{"formula": "Al", "case": "-3.6% uniaxial strain along [111]", "xc": "OFR2", "remark": "doubtful: the k-mesh, or the interpolation on it, may be too coarse", "volume [Å³ per atom]": 15.5, "experiment": "unstrained Al (Fm-3m): volume 16.41 Å³/atom (diffraction)"}
{"formula": "Li₂Zn₂PSb", "sg": "R3m", "xc": "DFT (r2SCAN)", "computed smallest direct gap [eV]": 0.471}
{"formula": "I₄BrCl", "sg": "P1", "xc": "DFT (r2SCAN)", "remark": "doubtful: it includes the strain energy of another functional's geometry", "formation energy [eV per atom]": -0.27}
{"formula": "Ga₅P₂As₂Sb", "sg": "R3m", "xc": "r²SCANh", "computed band gap [eV]": 0.66}
{"formula": "BaMg₂AgAl", "sg": "I4mm", "xc": "SOGGA", "formation energy [eV per atom]": -0.12}
{"formula": "Hg2Zn2SSe3", "sg": "R3m", "xc": "optPBE-vdW", "lowest optical phonon at the zone centre (negative if imaginary) [cm⁻¹]": 14.60}
{"formula": "BaMgOS", "sg": "P6₃mc", "xc": "mTASK", "electron effective mass [electron masses]": 0.77}
{"formula": "GaAl₇N₄P₄", "sg": "R3m", "xc": "hybrid DFT (HSE06)", "computed smallest direct gap [eV]": 0.254}